First-principles data

compound, space group, case, functional, result, lab value
Na₃H₂F, "I4/mmm, No. 139", -, r²SCAN, calculated smallest direct gap 5.467 eV, -
Ca₃AlGa₂Si₂NbO₁₄, "C2, No. 5", uniaxially strained by +0.5% along [100], r²SCAN+D3(BJ)-ATM, calculated smallest direct gap 4.375 eV, -
MgCd₂BeSe₄, "Pm, No. 6", keeping the MgCd₂BeS₄ lattice, HSE, calculated smallest direct gap 2.705 eV, -
Ba₄SbCl₅, "Immm, No. 71", -, HSE, calculated smallest direct gap 1.944 eV; hole eff. mass (directional harmonic avg.) 0.681 m0, -
rhombohedral germanium telluride, -, under biaxial strain of +1% in the (0001) plane, HSE, calculated smallest direct gap 1.067 eV, -
ScYAl₂N₄, "P2/m, No. 10", keeping the ScInAl₂N₄ lattice, AK13, calculated smallest direct gap 1.282 eV, -
Ge₄O₂SBr₂, "C2/m, No. 12", -, GW (G₀W₀@HSE06), calculated smallest direct gap 2.117 eV, -
rock-salt yttrium nitride, "Fm3̄m, No. 225", "under uniaxial strain of +3% in the [001] direction, other dimensions fixed", HSE, calculated smallest direct gap 1.573 eV; strain energy 12.11 meV/atom; longitudinal stress in uniaxial tension (+) or compression (−) 8.348 GPa, "unstrained YN (Fm-3m): smallest direct gap = 1.45 eV (powder, optical absorption edge)"